GFN1-xTB (tight binding) run on titanium oxide TiO2 (P6222), under biaxial strain of -1% in the (10-10) plane finished: volume = 16.9 Å³/atom; vs experiment: unstrained TiO2 (P42/mnm): volume 10.40 Å³/atom (diffraction)
GGA-PBE run on tetragonal ZrO2, under biaxial strain of -1.5% in the (100) plane finished: volume = 11.3 Å³/atom; vs experiment: unstrained ZrO2 (P42/nmc): volume 11.13 Å³/atom (diffraction)
PET-OMat-S (machine-learned potential) run on CSi7 (Amm2), uniaxial strain ∥ [010]: +1% finished: volume = 17.7 Å³/atom
rigid-ion Morse (force field) run on SrZnO2 (P4/mmm) finished: volume = 13.9 Å³/atom; vs experiment: SrZnO2 (Pnma): volume 13.90 Å³/atom (diffraction)
GGA-PBEsol run on HgZn3S4 (P3m1), -1% biaxial strain in the (10-10) plane finished: volume = 20.5 Å³/atom
PW91 run on cobalt nickel silicide CoNiSi4 (R-3m), uniaxial strain ∥ [0001]: +1.5% finished: volume = 13.3 Å³/atom
GGA-PBEsol run on rock-salt LiCl (Fm-3m), -1% biaxial strain in the (110) plane finished: volume = 16.0 Å³/atom; vs experiment: unstrained LiCl (Fm-3m): volume 17.00 Å³/atom (diffraction)
GGA-PBEsol run on AlBNAs (R3m), under biaxial strain of -0.75% in the (10-10) plane finished: volume = 12.2 Å³/atom
GFN1-xTB (tight binding) run on niobium tungsten molybdenum sulfide NbWMo2S8 (P3m1), under biaxial strain of +1% in the (0001) plane finished: volume = 17.4 Å³/atom
GGA-PBE run on cesium thallium titanium hydride CsTlTiH6 (P3m1) finished: volume = 17.0 Å³/atom
DFT-LDA run on Na3SbS4 (P-421c), at 3 GPa finished: volume = 19.6 Å³/atom
SevenNet-0 (machine-learned potential) run on intermetallic BeAl (P-6m2), P = 16 GPa finished: volume = 11.4 Å³/atom
GFN1-xTB (tight binding) run on NbWS2Se2 (P3m1), under biaxial strain of -0.8% in the (0001) plane finished: volume = 17.1 Å³/atom
GGA-PBE run on beta-Si3N4 (P63/m), under biaxial strain of -0.75% in the (0001) plane finished: volume = 10.5 Å³/atom; vs experiment: unstrained Si3N4 (P63/m): volume 10.40 Å³/atom (295 K, diffraction)
GGA-PBE run on ordered Sn0.25Ge0.75 (P63mc), uniaxial strain ∥ [0001]: +1.5% finished: volume = 27.2 Å³/atom
PBE+D3(BJ) run on ZrSn3S4Se4 (P3m1), under biaxial strain of -1.2% in the (0001) plane finished: volume = 23.4 Å³/atom